Computed values

| compound | space group | system | experimental value | method | remark | result |
|---|---|---|---|---|---|---|
| Ti3Si4C7 | R3m, rhombohedral | +1% biaxial strain in the (10-10) plane | - | PBEsol | without LO-TO splitting | highest optical phonon frequency at Γ 830 1/cm |
| Sn5Ge4Pb3 | P3m1, trigonal | - | - | r²SCAN | - | near-Fermi-level density of states (DOS, window half-width ≈ 0.4 eV) 0.149 states/eV per atom |
| V3MoW | Cmcm, orthorhombic | - | - | PBEsol | - | B0 238 GPa |
| YPd4Ag | F-43m, cubic | - | - | r²SCAN | - | calculated Eg 0.00 eV |
| Sc2GeO | P6_3/mmc, hexagonal | - | - | HSE06 | - | B0 128 GPa |
| LaPt2In2B | P4/mmm, tetragonal | - | - | HSE06 | - | volume 19.6 Å3/atom |
| Mg3ZnO4 | Pm-3m, cubic | -3% uniaxial strain along [111] | - | r²SCAN | - | strain energy per atom 8.985 meV per atom; uniaxial stress (tension positive) -9.936 GPa |
| L12 MnPt3 | - | +2% biaxial strain in the (111) plane | unstrained MnPt3 (Pm-3m): volume 14.83 Å³/atom (diffraction) | MACE-MPA-0 (machine-learned potential) | - | volume 15.5 Å3/atom |
| Co2AlSi2 | P-3m1, trigonal | - | - | rSCAN | - | calculated Eg 0.00 eV |
| NaCa2CsCl6 | R3, rhombohedral | - | - | BLYP | doubtful | mh* (harmonic average over directions) 2.829 m0 |
| Ti8CO | Fm-3m, cubic | - | - | PBEsol | - | volume 14.2 Å3/atom |
| VTiCN | R-3m, rhombohedral | - | - | PBEsol | - | elastic tensor component C33 568.8 GPa; elastic tensor component C44 205.6 GPa; Poisson's ratio νH in the Hill approximation 0.226; longitudinal sound speed in the polycrystalline material 10.09 km s⁻¹; transverse wave speed cT in a polycrystalline solid 6.003 km s⁻¹; θD from the mean sound velocity 948.7 K |
| ZnCdSi2P3As | P1, triclinic | - | - | r2SCAN+D4 | doubtful: it includes the strain energy of another functional's geometry | ΔE_mix vs. C2 Zn2Si2P3As and C2 Cd2Si2P3As 13.17 meV per atom |
| In2Ga2AsP3 | P3m1, trigonal | - | - | HSE06 | without LO-TO splitting | highest optical phonon frequency at Γ 368 1/cm |
| AuZnAl4 | I4_1/amd, tetragonal | - | - | PBEsol | - | B0 96 GPa |
| Sb2OSe2 | Cmc21 | - | - | r²SCAN | - | mh* (harmonic average over directions) 0.547 m0; maximum zone-centre phonon frequency ω_max of the modelled cell 520.9 1/cm |